DFT results

Mn3Se2 [P4mm, No. 99], sheared by +2.25% between the [100] and [001] axes
functional: DFT-PBE
N(E) within ~0.2 eV of E_F: 0.717 states/eV per atom
DOS spin polarization near E_F: -29.04 %
largest local magnetic moment (spin contribution): 2.417 μ_B

Mg3ZnF8 [Cmmm]
functional: DFT-PBEsol
unit-cell parameter a: 6.568 Å
b-axis length: 6.586 Å
c-axis lattice parameter: 6.152 Å
mass density: 3.622 g/cm^3
avg. NN distance r_NN: 1.991 Å

Fe2PdPt3Ni2 [Pmmm]
functional: DFT-PBE
net magnetization: 1.17 μ_B/atom

Ba2TiSnO6 [P4/mmm]
functional: DFT-PBEsol
remark: doubtful
average electron effective mass: 0.65 mₑ

Pb8S7Se [P2/m, No. 10]
functional: DFT-HSE06
theoretical E_g^dir: 0.889 eV

CsCl-type RbI, pressurized to 1 GPa
functional: MACE-MPA-0+D3(BJ) (machine-learned potential)
V/N: 39.6 Å³/atom
observed: RbI (Fm-3m) at ambient pressure: volume 49.21 Å³/atom (diffraction)

La2Ag4ZnGa [R-3m]
functional: DFT-PBEsol
N(E) within ~0.2 eV of E_F: 0.522 states/eV per atom

β-InSe
functional: DFT-r2SCAN
remark: doubtful: it includes the strain energy of another functional's geometry
energy per atom referenced to the R3m structure: -1.25 meV/atom

Mg2CaSb2 [P-3m1, No. 164]
functional: MACE-MPA-0 (machine-learned potential)
formation enthalpy: -0.72 eV per atom

TiCoO3 [R-3, No. 148]
functional: DFT-PBE
unit-cell parameter a: 5.063 Å
c-axis lattice parameter: 14.00 Å
mass density: 4.963 g/cm^3
avg. NN distance r_NN: 1.917 Å
shortest center-to-vertex distance in the Ti coordination polyhedron: 1.885 Å
maximum distance from Ti to its first-shell neighbors: 2.112 Å
observed: a = 5.066, c = 13.918 Å (ilmenite type, 298 K, X-ray diffraction), density 4.986 g/cm³ (ilmenite type, 298 K, X-ray diffraction)

Ga2Ti2YSb [P4mm, No. 99], pressurized to 2 GPa
functional: DFT (LDA)
N(E) within ~0.2 eV of E_F: 0.630 states/eV per atom

Li3Ni4NbO8 [C2/m], spins ferromagnetic
functional: DFT-PBE
N(E) within ~0.4 eV of E_F: 0.275 states/eV per atom
DOS spin polarization near E_F: -8.68 %
largest local magnetic moment (spin contribution): 1.519 μ_B